DFT results

Task: estimate the rev-vdW-DF2 result for H8TiN2F6 [P-3m1] (at 3 GPa).
Answer: volume 7.7 Å³ per atom
In experiments on H8TiN2F6 (P-3m1) at ambient pressure, the volume is 8.39 Å³/atom (diffraction).

Task: estimate the LDA result for GaP5 [C2/c] (at p = 6 GPa).
Answer: volume 14.6 Å³ per atom

Q: What does PBEsol give for Co3Ni4 [I4/mmm] (+0.8% uniaxial deformation along [001])?
A: The volume is 10.4 Å³ per atom.

Q: What does r2SCAN+rVV10 give for Cs2Na2NiPdSe4 [Pmm2]?
A: The volume is 27.9 Å³ per atom.

Task: estimate the PBEsol result for Cr8Ta [I4/mmm].
Answer: volume 11.9 Å³ per atom

Task: estimate the r2SCAN result for Mo2W2PdPt7 [Pmm2] (+1.5% biaxial strain in the (001) plane).
Answer: volume 15.5 Å³ per atom

Task: estimate the r2SCAN+D3(BJ) result for XeF4 [I4/m] (at 8 GPa).
Answer: volume 12.5 Å³ per atom

Task: estimate the PBEsol result for Cr4Al3 [I4/mmm] (-1.6% biaxial strain in the (001) plane).
Answer: volume 12.4 Å³ per atom

Task: estimate the r2SCAN result for HfMo2 [Fd-3m].
Answer: volume 17.9 Å³ per atom
When HfMo2 (Fd-3m) is measured, the volume is 17.90 Å³/atom (diffraction).

Q: What does r2SCAN+rVV10 give for InGeTe4 [Cmc21] (at p = 1.5 GPa)?
A: The volume is 28.5 Å³ per atom.

Q: What does PBEsol give for V2WSi6 [C222] (+1% uniaxial strain along [001])?
A: The volume is 12.8 Å³ per atom.

Q: What does PBEsol give for W3Si5C8 [P3m1]?
A: The volume is 11.3 Å³ per atom.

Task: estimate the PBEsol result for ordered Cd0.5Hg1.5PbSiP4 [C2].
Answer: volume 23.7 Å³ per atom

Task: estimate the TM result for Pd2Zn3 [P-3m1] (remark: doubtful: the cell isn't fully relaxed).
Answer: volume 15.6 Å³ per atom

Task: estimate the LDA result for SO2 (sulfurous anhydride) [Aea2].
Answer: volume 13.9 Å³ per atom
As measured, it has a volume of 18.45 Å³/atom (143 K, diffraction).

Q: What does PET-OMat-S (machine-learned potential) give for HfSi6C7 [Imm2]?
A: The volume is 11.2 Å³ per atom.